{"compound": "delafossite PdCoO2", "space_group": "R-3m", "system": "+2.4% biaxial strain in the (0001) plane", "method": "DFT-LDA", "calculated bandgap [eV]": 0.00, "experiment": "unstrained PdCoO2 (R-3m): band gap = 0 eV (a metal, no gap)"}
{"compound": "Ag3PS4", "space_group": "Pmn21", "method": "evGW0@r²SCAN", "calculated bandgap [eV]": 2.22, "experiment": "band gap = 2.43 eV (powder, diffuse reflectance)"}
{"compound": "rhombohedral iron gold fluoride FeAuF₆", "space_group": "R3̄", "method": "QSGW", "calculated bandgap [eV]": 5.56}
{"compound": "rhombohedral SiGe₃", "space_group": "R3m", "system": "under biaxial strain of -3% in the (0001) plane", "method": "r²SCAN50", "calculated bandgap [eV]": 2.60}
{"compound": "monoclinic GeBiF₅", "space_group": "C2/c", "method": "HSE", "calculated bandgap [eV]": 4.05}
{"compound": "orthorhombic Li₃HF₂", "space_group": "Immm", "method": "EV93", "calculated bandgap [eV]": 6.76}
{"compound": "cubic zinc gallium nitride Zn₃GaN₄", "space_group": "P4̄3m", "method": "r²SCAN", "calculated bandgap [eV]": 0.00}
{"compound": "scheelite-type SrMoO4", "space_group": "I41/a", "system": "+4.5% biaxial strain in the (100) plane", "method": "HSE", "calculated bandgap [eV]": 5.18}